Calculated properties

Mn$_{2}$RuPtP$_{2}$ (Pmn2$_{1}$, No. 31), (1 0 0)-oriented surface, 3.6 Å film | r2SCAN | density of states N(E) averaged over approximately E$_{F}$ ± 0.2 eV 0.455 states/eV per atom | spin polarization near the Fermi level 4.19 % | maximum atom-resolved spin moment 3.937 μB
Mg$_{4}$SSe$_{3}$ (R3m, No. 160), (11-20)-oriented surface, 6.2 Å film | HSE06 | theoretical band gap 3.73 eV
HfSnSe$_{4}$ (P2/m, No. 10), nanosheet, 3 layers | PBE+D3(BJ) | mean nearest-neighbour distance 2.686 Å | z$_{max}$ − z$_{min}$ of the atomic positions 15.43 Å | average interlayer distance d 6.118 Å
WTiSe$_{2}$Te$_{2}$ (P-6m2, No. 187) | r2SCAN+rVV10 | density of states N(E) averaged over approximately E$_{F}$ ± 0.4 eV 0.420 states/eV per atom
CoAl$_{6}$ (I4/mmm, No. 139), (1 0 0)-oriented surface, 4.2 Å film | PBEsol | mean nearest-neighbour distance 2.620 Å | film thickness (nucleus to nucleus) 2.807 Å | min. internuclear distance 2.245 Å
Re2N (P63/mmc) | PBEsol | cell parameter a 2.831 Å | lattice constant c 9.802 Å [experiment: a = 2.83, c = 9.88 Å (synchrotron powder X-ray diffraction)]
NbVO$_{5}$ (Cm, No. 8), (0 1 0)-oriented surface, 7.4 Å film | r2SCAN | mean nearest-neighbour distance 1.734 Å | film thickness (nucleus to nucleus) 6.343 Å | min. internuclear distance 1.609 Å
tungsten mononitride (P6$_{3}$mc, No. 186), oxygen incorporated on the nitrogen sublattice (O$_{\mathrm{N}}$), 1 in 18 | PBEsol | cell parameter a 2.879 Å | lattice constant c 6.454 Å | average nearest-neighbor distance at the 4-coordinate dopant site 2.107 Å | volume change per atom -0.078 %
SnSiO$_{4}$ (Pmn2$_{1}$, No. 31) | rigid-ion Morse (force field) | V/N 10.1 Å³ per atom
Pb2SeTe (R-3m), Ag substituting for Pb, 1 in 14 | PBEsol | cell parameter a 4.395 Å | lattice constant c 21.54 Å | average nearest-neighbor distance at the 6-coordinate dopant site 2.947 Å | volume change per atom -2.494 %
CdSn$_{5}$S$_{6}$ (Pm, No. 6), neutral sulfur on the tin site (S$_{\mathrm{Sn}}$) (site 3 of 5), 24-atom cell | HSE06@PBE | theoretical largest gap near E$_{F}$ 0.928 eV | theoretical energy separation between the highest filled and lowest empty states 0.928 eV
Ge4TeSe3 (R3m) | MACE-MPA-0 (machine-learned potential) | V/N 25.0 Å³ per atom